First-principles data

PET-OMat-S (machine-learned potential) gives Pb2Sn4S3Se3 in P2/m an average volume per atom of 27 Å³/atom.

DFT-HSE06 gives Cu3IrIn8 in Pm-3m a maximum phonon frequency at Γ (simulation cell) of 171.8 cm^-1.

EAM (force field) gives a (100)-oriented AgAl surface in P4/nmm (7.1 Å film) a surface energy σ of 1.1 J m⁻².

DFT-r2SCAN gives Si incorporated on the P sublattice in Tl3PO4 (thallium(I) phosphate) in P63 (1 in 4) a lattice parameter a of 8.491 angstrom, a lattice constant c of 5.015 angstrom, a mean dopant-site bond length (CN = 4) of 1.638 angstrom and a ΔV/V (per-atom volumes) of -2.264 %.

DFT-HSE06 predicts that MgAgInSe3 in Cm has a calculated E_gap of 1.2 eV.

DFT-PBEsol predicts that a neutral Sr interstitial in SrCaMo2O8 in I-4m2 (36-atom cell) has a net μ_spin per cell of 0.000 μ_B and a maximum local spin moment of 0.355 μ_B.

In the lab, Ni3V2O8 (Cmce) shows an ordered moment of 2.28 μB (single crystal, for Ni, 0.1 K, single-crystal neutron diffraction). MS1 predicts that kagome-staircase nickel orthovanadate has a maximum local spin moment of 1.648 μ_B.

AM05 gives a (110)-oriented HgZnSSe surface in P2221 (4.1 Å film) an E_vac − E_CBM of 3.4 eV.

TM gives a film with its surfaces parallel to the (110) planes of MgYAuAg (about 7 Å thick) a DOS near EF (about ±0.2 eV) of 0.634 states/eV per atom.

PET-OMAD-S (machine-learned potential) predicts that Hf4C2AsSe in P-6m2 has a K0 of 167 GPa.

DFT-r2SCAN gives a (100)-oriented V7Ge surface in I4/mmm (10.5 Å film) a vacuum work function of 4.6 eV.

DFT (LDA) predicts that NaCl-type cadmium selenide has a DOS near EF (about ±0.4 eV) of 0.338 states/eV per atom.

DFT-PBEsol predicts that a neutral Ba antisite on the Pd site in BaPdP in P-6m2 (24-atom cell, from the pure elements) has a defect formation energy of 2.0 eV.

PET-OMAD-S (machine-learned potential) predicts that VHf2TaC4 in R-3m has a minimum optical phonon frequency ω_min at the Γ point (imaginary modes negative) of 103.7 cm^-1.

DFT-r2SCAN gives Sc at a substitutional site (12-fold site) in W (tungsten) in Pm-3n (1 in 32) a DOS near EF (about ±0.4 eV) of 0.466 states/eV per atom.

rVV10 predicts that InGeS3 in P-31m has a hole effective mass (harmonic mean over directions) of 1.094 m0.